compound	symmetry	system	functional	result	measured
cadmium cyanamide	R3̄m	-	r2SCAN+D4	atomic volume 13.0 Å3/atom	volume 13.10 Å³/atom (diffraction)
L12 titanium trialuminide	Pm3̄m	-	DFT (PBEsol)	modulus of rigidity (G) 75 GPa; E 183 GPa	TiAl3 (tI8, I4/mmm): shear modulus 93 GPa (polycrystal, average of single-crystal constants); TiAl3 (I4/mmm): Young's modulus 215 GPa
La₄SbO₃SeF	P2	-	r2SCAN meta-GGA	D_calc 6.37 g/cc; decomposition energy (negative if stable) 31 meV per atom; energy of cohesion 6.24 eV per atom	-
V₃BN	Cmcm	-	r2SCAN meta-GGA	atomic volume 9.8 Å3/atom	-
Sc₂Mg₁₂N₃	R3̄m	-	r2SCAN meta-GGA	D_calc 2.22 g/cc; decomposition energy (negative if stable) 28 meV per atom; energy of cohesion 3.15 eV per atom; density of states at the Fermi level 0.24 per eV per atom	-
Ni2O3	R-3c	-	r2SCAN meta-GGA	calculated E_gap 0.00 eV	-
CsTmCoS3	Cmcm	(130) surface	r2SCAN+rVV10	specific surface energy 0.55 J/m²	-
Nb2N	Pnnm	spin-orbit: if heavy	r2SCAN meta-GGA	electrical resistivity of a square nanowire 8 nm wide at 300 K (r2SCAN, with any SOC correction) 26.9 μΩ-cm	-
lithium metaborate	Cmc2₁	-	HSE06 hybrid DFT	calculated E_gap 7.04 eV	LiBO2 (P21/c): optical gap 7.56 eV (vacuum-UV transmission cutoff)
ZnSi3ON4	C2/m	temperature: 300, grain: 20	Boltzmann equation in r2SCAN	Tr(κ_L)/3 at 300 K from DFT (r2SCAN) and the Boltzmann transport equation 33.47 W/(m K); r2SCAN BTE phonon thermal conductivity κ_ph in the direction of poorest heat conduction at 300 K 18.70 W/(m K); ratio of largest to smallest principal lattice thermal conductivity at 300 K from the phonon Boltzmann equation at the r²SCAN level 2.58; r2SCAN BTE mode-averaged phonon linewidth normalized by frequency at 300 K 0.69 %; fraction of the phonon thermal conductivity carried by interband tunneling at 300 K (r2SCAN BTE) 0.94 %; r2SCAN orientationally averaged lattice thermal conductivity κ_lat for 20 nm grains at 300 K 8.2 W/(m K)	-
ZrTl₃(116) surface	I4/mmm	-	r2SCAN+rVV10	work function 3.98 eV	-
Hg₂GeSe₄	I4̄	carriers: holes	a thermal average over PBEsol's bands (fitted to HSE06's, with spin-orbit coupling)	hole conductivity effective mass (HSE06 bands) 0.687 m_0	-
Ca₂ScTaO₆	P1̄	-	r2SCAN meta-GGA	atomic volume 12.2 Å3/atom	-
M'-YTaO4	P2/c	-	HSE06 hybrid DFT	calculated minimum direct band gap 6.12 eV; calculated energy gap including spin-orbit interaction 5.69 eV	optical gap 5.1 eV (at an unstated temperature, from absorption and luminescence, on a powder); YTaO4 (C2/c): optical gap 5.0 eV (single crystal, absorption edge from Tauc plots of polarized transmittance)
Zn(OH)2·H2O	P31c	-	r2SCAN meta-GGA	modulus of rigidity (G) 9 GPa; E 25 GPa	-
Ba₂Se₇O₁₆	P1	-	r2SCAN meta-GGA	E_f -1.23 eV per atom	-
Sn16Te7O40	P1	-	r2SCAN+rVV10	D_calc 6.47 g/cc; decomposition energy (negative if stable) 34 meV per atom; energy of cohesion 4.64 eV per atom	-
Ti₄Re₄H	P4/mmm	-	r2SCAN meta-GGA	modulus of rigidity (G) 85 GPa; E 229 GPa	-
GaSbTe	R-3m	-	r2SCAN+rVV10	magnetic moment 0.00 μB per atom	-
cuprous oxide(111) surface	Pn3̄m	-	r2SCAN+rVV10	E_vac − E_VBM 5.01 eV	ionisation energy 5.54 eV (cuprite, simple cubic, (111) face, 300 K, photoemission with 6 eV laser light)
YBiTe	P4/nmm	spin-orbit: if heavy	the bands' velocities (r2SCAN, with PBEsol's spin-orbit correction)	plasma energy ħω_p calculated with r2SCAN, including any SOC shift 2.59 eV	-
FeSi₃	P2₁/m	-	r2SCAN meta-GGA	modulus of rigidity (G) 107 GPa; E 261 GPa	-
MgTi₂N₃	P3̄m1	-	r2SCAN meta-GGA	D_calc 4.64 g/cc; decomposition energy (negative if stable) 4 meV per atom; energy of cohesion 5.94 eV per atom; density of states at the Fermi level 0.19 per eV per atom	-
Bi₂GeTeO₈	P1̄	-	r2SCAN+rVV10	D_calc 8.55 g/cc; decomposition energy (negative if stable) 22 meV per atom; energy of cohesion 4.33 eV per atom	-
NiCoO₂	R3̄m	-	r2SCAN+U	calculated minimum direct band gap 3.20 eV	-
CaY2BiTe2	Immm	-	r2SCAN+rVV10	atomic volume 30.6 Å3/atom	-
Hg₂Ni₃SbO₈	P4₃2₁2	-	r2SCAN+U	magnetic moment 0.00 μB per atom	-
CrMn4Cu2Al5Si6	P4mm	-	r2SCAN meta-GGA	magnetic moment 0.02 μB per atom	-
cadmium germanium arsenide	I4̄2d	temperature: 300, grain: 50	Boltzmann equation in PET-MAD, on a structure that the potential relaxed and DFT didn't	relative coherence contribution to the lattice thermal conductivity at 300 K (BTE, machine-learned potential) 1.56 %; 4ph share of the total scattering rate of heat-carrying phonons at 300 K (phonon BTE with an ML potential) 12.2 %; MFP below which phonons contribute 50% of κ_lat at 300 K (ML potential, BTE) 255.6 nm; κ_L along a at 300 K (MLIP, BTE) 8.14 W/(m K); κ_L along b at 300 K (BTE, MLIP) 8.14 W/(m K); κ_L along c at 300 K (MLIP-BTE) 8.34 W/(m K)	thermal conductivity 4.18 W/(m K) (single crystal, in the basal plane), thermal conductivity 4.8 W/(m K)
Li2CuNi7TiO11	P1	-	harmonic phonons (r2SCAN, with PBEsol+U's Born charges)	lowest optical phonon frequency ω_opt(Γ) in r2SCAN (< 0 if imaginary) 134 cm^-1; highest optical phonon frequency at the Gamma point calculated with r2SCAN without LO/TO splitting 612 cm^-1; lowest r2SCAN vibrational frequency among modes that double the unit cell (negative for an imaginary mode) 59 cm^-1; largest-magnitude imaginary frequency in the r2SCAN phonon spectrum (shown as negative, 0 if none) 0 cm^-1; highest r2SCAN phonon frequency 648 cm^-1; average phonon frequency ⟨ω⟩ calculated with r2SCAN 327 cm^-1	-
CsNb3O8	P21/m	-	HSE06 hybrid DFT	calculated E_gap 4.92 eV	-
Li3Hf3Ta2Co5Ge5	R3m	-	r2SCAN+rVV10	modulus of rigidity (G) 102 GPa; E 256 GPa	-